- La2 Sn2 Te1 (R$\bar{3}$m, #166): PBEsol lowest optical phonon at the zone centre (negative if imaginary) 80.95 cm⁻¹
- BeCd2Te3 (Cc): PBEsol lowest optical phonon at the zone centre (negative if imaginary) 34.98 cm⁻¹
- L12 TiIr$_3$ (Pm$\bar{3}$m, #221), -1% (001) biaxial strain: LDA lowest optical phonon at the zone centre (negative if imaginary) 135.2 cm⁻¹
- H1 N1 Ti1 (F$\bar{4}$3m, #216), sheared by +3% between the [001] and [110] axes: PET-OMat-S (machine-learned potential) lowest optical phonon at the zone centre (negative if imaginary) 310.3 cm⁻¹
- 2H-WS2 (P63/mmc), +1% biaxial strain in the (0001) plane: r2SCAN+D3(BJ) lowest optical phonon at the zone centre (negative if imaginary) 25.60 cm⁻¹, mean lattice thermal conductivity at 300 K 127.5 W/(m K), lattice thermal conductivity across the c axis at 300 K 189.6 W/(m K), lattice thermal conductivity along the c axis at 300 K 3.471 W/(m K), mean lattice thermal conductivity at 300 K with a single isotope of each element 178.2 W/(m K); vs observed: unstrained WS2 (P63/mmc): thermal conductivity = 53 W/(m K) (bilayer), thermal conductivity = 124 W/(m K) (in the basal plane, 295 K), thermal conductivity = 2.9 W/(m K) (along c, 295 K, frequency-domain thermoreflectance)
- Al1 Cu1 Ni2 (P4/mmm, #123): PBEsol lowest optical phonon at the zone centre (negative if imaginary) 185.7 cm⁻¹, resistivity from phonons at 300 K (in the basal plane) 10.85 μΩ cm, resistivity from phonons at 300 K (along c) 6.327 μΩ cm, electron-phonon coupling constant λ 0.110, electrons' mean free path at 300 K 21.69 nm
- Hf1 N6 Y4 Zr1 (C2/m, #12), -2.4% (001) biaxial strain: PET-MAD-S 1.6 (machine-learned potential) lowest optical phonon at the zone centre (negative if imaginary) 122.1 cm⁻¹
- Hg2 Mg2 Te5 Zn1 (R3m, #160): r2SCAN lowest optical phonon at the zone centre (negative if imaginary) 16.68 cm⁻¹
- Al2B3N4P (Imm2): PBEsol lowest optical phonon at the zone centre (negative if imaginary) 209.5 cm⁻¹
- Cd1 Mg1 O2 (R3m, #160): PBEsol lowest optical phonon at the zone centre (negative if imaginary) 86.40 cm⁻¹
- Ga1 In1 Sb2 (P$\bar{4}$m2, #115): r2SCAN lowest optical phonon at the zone centre (negative if imaginary) 38.07 cm⁻¹
- Si1 Sn1 (P6$_3$mc, #186), +2% (0001) biaxial strain, out-of-plane dimension fixed: r2SCAN lowest optical phonon at the zone centre (negative if imaginary) 30.42 cm⁻¹